Within PBE0, alpha-beryllium oxide is found to have a calculated min. direct gap of 10.39 eV. Experimentally, BeO (P63mc) has a band gap of 10.6 eV.
AgGaTe2 (space group I-42d) was studied in revTPSS (remark: without LO-TO splitting), where its top zone-centre optical mode equals 198 cm⁻¹.
Within PBE0, barium magnesium fluoride (space group No. 36) is found to have an E_f of -3.88 eV atom⁻¹.
L12 LuPd3 was studied in DFT-PBE, where its E_f equals -0.88 eV atom⁻¹.
Within vdW-DF3-opt2, NaCl-type uranium nitride is found to have an atomic volume of 14.2 Å³/atom. Experimentally, it has a volume of 14.56 Å³/atom (diffraction).
Within optB88-vdW, bismuth selenoiodide (space group No. 62) is found to have an E_f of -0.43 eV atom⁻¹. As measured, it has a formation enthalpy of -27.2 kcal/mol (vapour pressure measurement).
BaGa2Si2O8 (space group No. 15) was studied in DFT (LDA) (remark: of the electrons alone, at long wavelengths), where its refraction index equals 1.70 and its birefringence equals 0.0200.
Cs2W3O9(TeO3) (space group No. 173) was studied in r2SCAN+D4, where its shear modulus of a randomly oriented polycrystal equals 31.9 GPa, its E_iso equals 81.2 GPa, its Poisson coefficient ν in the isotropic approximation equals 0.274, its elastic stiffness c11 equals 163 GPa, its elastic stiffness c12 equals 65.2 GPa and its elastic stiffness c13 equals 31.7 GPa.
Within SCAN, zinc-blende CuCl (space group F-43m) is found to have a unit cell dimension a of 5.346 Å. As measured, it has a = 5.406 Å (γ, cubic, 298 K).
scheelite-type barium molybdate (geometry optimized with r2SCAN) was studied in diffusion Monte Carlo, where its crystal cohesive energy equals 5.71 eV atom⁻¹.
gamma-CuI (space group F-43m) was studied in r2SCANh, where its shear modulus of a randomly oriented polycrystal equals 15.4 GPa, its E_iso equals 41.2 GPa, its Poisson coefficient ν in the isotropic approximation equals 0.336, its elastic stiffness c11 equals 53.8 GPa, its elastic stiffness c12 equals 36.0 GPa and its elastic stiffness c13 equals 36.0 GPa. When it is measured, the C11 is 45.1 GPa (sphalerite) and the C12 is 30.7 GPa (sphalerite).
manganese phosphorus trisulfide (space group No. 12) was studied in DFT (LDA), where its atomic volume equals 16.6 Å³/atom.
rock-salt europium sulfide was studied in hybrid DFT (HSE06) (remark: without LO-TO splitting), where its top zone-centre optical mode equals 169 cm⁻¹. In the lab, it shows a zone-centre TO phonon of 186.5 cm⁻¹ (cubic, 2 K, IR measurement).
AgBiP2Se6 (space group No. 148) was studied in rev-vdW-DF2, where its unit cell dimension a equals 6.689 Å and its c-axis length equals 39.579 Å. As measured, AgBiP2Se6 (R-3) has a = 6.644, c = 39.636 Å (powder X-ray diffraction).
pyrochlore neodymium zirconate was studied in r2SCAN0, where its unit cell dimension a equals 10.665 Å. In experiments on it, a = 10.683 Å (cubic pyrochlore, 300 K, powder x-ray diffraction).
Within vdW-DF2, defect chalcopyrite HgIn2Te4 is found to have a unit cell dimension a of 6.595 Å and a c-axis length of 13.081 Å. Experimentally, HgIn2Te4 (I-4) has a = 6.186, c = 12.37 Å (defect chalcopyrite (uncertain), 298 K).
neodymium phosphate (space group No. 14) was studied in DFT-PBE, where its elastic stiffness c33 equals 159 GPa, its elastic stiffness c44 equals 51.2 GPa and its elastic stiffness c66 equals 49.8 GPa.
Sr4V2O4(Se2O5)(SeO3)4 (space group No. 43) was studied in vdW-DF-cx, where its unit cell dimension a equals 12.145 Å, its cell length b equals 24.992 Å and its c-axis length equals 12.733 Å. Experimentally, it has a = 12.158, b = 25.161 Å (single crystal, 296 K, single-crystal X-ray diffraction, on the paper's own axes).
Within vdW-DF2, NaCaB5O6(OH)6·5H2O (space group No. 2) is found to have a calculated min. direct gap of 4.74 eV.
Within vdW-DF-cx, RhSn2 (space group No. 140) is found to have a unit cell dimension a of 6.414 Å and a c-axis length of 5.686 Å. In the lab, it shows a = 6.398, c = 5.643 Å (CuAl2 type, quenched from above 500 C).
Within BEEF-vdW, Heusler Mn2VGa is found to have a net magnetization of 0.50 μB/atom. When it is measured, the saturation moment per atom is 0.45 μB (polycrystal, 5 K, SQUID VSM magnetisation).
Within hybrid DFT (HSE06), C15 YIr2 (space group No. 227) is found to have an E_f of -0.87 eV atom⁻¹. Experiment gives it a formation enthalpy of -178 kJ/mol, or -0.616 eV per atom (give or take 0.029, by direct-synthesis calorimetry).
antifluorite Li2S (space group Fm-3m) was studied in PBE0, where its calculated band gap equals 5.02 eV.
YCu2 (space group No. 74) was studied in PET-OMATPES (a learned potential that was trained on r2SCAN), at its own relaxed structure and not DFT's, where its atomic volume equals 17.6 Å³/atom. As measured, it has a volume of 18.07 Å³/atom (diffraction).
Within DD-r2SCANH with spin-orbit coupling, orthorhombic PdS2 (space group Pbca) (on the r2SCAN structure) is found to have a calculated band gap of 0.91 eV. As measured, it has a band gap of 0.7 eV.
Within PBE0, Sc3CrO6 (space group No. 148) is found to have a unit cell dimension a of 8.753 Å and a c-axis length of 10.216 Å. Measurements on it find a = 8.82, c = 10.22 Å.
lanthanum magnesium titanate (space group No. 14) (geometry optimized with r2SCAN) was studied in an optimally tuned hybrid with spin-orbit coupling, where its calculated min. direct gap equals 5.43 eV.
calcite-type vanadium borate was studied in B3LYP, where its calculated band gap equals 2.94 eV.
Within RPBE, BaMnF4 (space group Cmc21) is found to have an atomic volume of 17.6 Å³/atom. Experimentally, it has a volume of 15.93 Å³/atom (245 K, diffraction).
Within r2SCAN-L, PrPt2 (space group No. 227) is found to have a unit cell dimension a of 7.839 Å. In experiments on PrPt2 (Fd-3m), a = 7.711 Å (MgCu2 type).
Mo5Ge3 (space group No. 193) was studied in RPBE, where its net magnetization equals 0.00 μB/atom.
Within MS2, hexagonal WC (space group P-6m2) is found to have a K_0 of 413 GPa. When it is measured, the bulk modulus is 384 GPa (WC type).